Calculated properties

Calculations on LiSbO$_3$ [#148] (-1.5% biaxial strain in the (11-20) plane) with DFT-PBE (remark: doubtful) yield a m$_h$* (harmonic average over directions) of 3.956 m0. With DFT-PBEsol, we obtain for MoHfN [#156] a softest optical mode frequency at q = 0 (negative if unstable) of 139.8 cm^-1. Calculations on B2NSb [R3m] with DFT-PBE yield a density of states within about 0.2 eV of the Fermi energy of 0.201 states/eV per atom and a ⟨v$_F$⟩ of 4.146 10⁵ m/s. With DFT-PBE, we obtain for Co$_7$AgO$_8$ [#166] (+3% uniaxial strain along [0001], other dimensions held) a largest local magnetic moment (spin contribution) of 2.446 μB, an elastic strain energy of 5.667 meV/atom and a stress along the uniaxial loading direction (positive for tension) of 6.263 GPa. Calculations on CrRbF$_5$ [#1] with PBE+U yield a cell length a of 5.653 Å, a lattice parameter b of 7.859 Å and a lattice parameter c of 10.59 Å. Calculations on BeZnO2 [P3m1] (-1.5% uniaxial strain along [1-100], other dimensions held) with DFT-r2SCAN yield a calculated band gap E$_g$ of 2.66 eV. With DFT-PBE, we obtain for ordered ZnS$_{0.25}$Se$_{0.5}$Te$_{0.25}$ [#156] (+1.6% biaxial strain in the (0001) plane) a m$_h$* (harmonic average over directions) of 0.252 m0. Calculations on Al$_3$B$_5$N$_8$ [#25] (at 1 GPa) with PBE+D2 yield a calculated smallest direct gap of 2.796 eV. Calculations on ordered Cd$_{0.5}$Zn$_{0.5}$Se$_{0.5}$Te$_{0.5}$ [#160] (-3.6% biaxial strain in the (10-10) plane) with PET-OMat-S (machine-learned potential) yield an elastic strain energy of 18.86 meV/atom and an average in-plane stress (tensile positive) of -2.882 GPa. Calculations on NbZrHf$_2$O$_8$ [#115] with DFT-PBE (remark: doubtful) yield a density of states within about 0.4 eV of the Fermi energy of 0.259 states/eV per atom. Calculations on VKAg$_2$F$_6$ [#225] with DFT-PBEsol yield a theoretical density of 4.356 g/cm^3, a mean nearest-neighbour distance of 2.170 Å, a cell length a of 8.618 Å and an average distance from the Ag site to its 12 nearest neighbors of 3.059 Å. Calculations on antiperovskite GaMn$_3$C [#221] (spins ferromagnetic) with DFT-PBE yield a net spin moment of 0.81 μB/atom. In the lab, GaMn3C (Pm-3m) shows a saturation moment per atom of 0.6622 μB (powder, in a saturating field, 4.2 K, high-field magnetisation).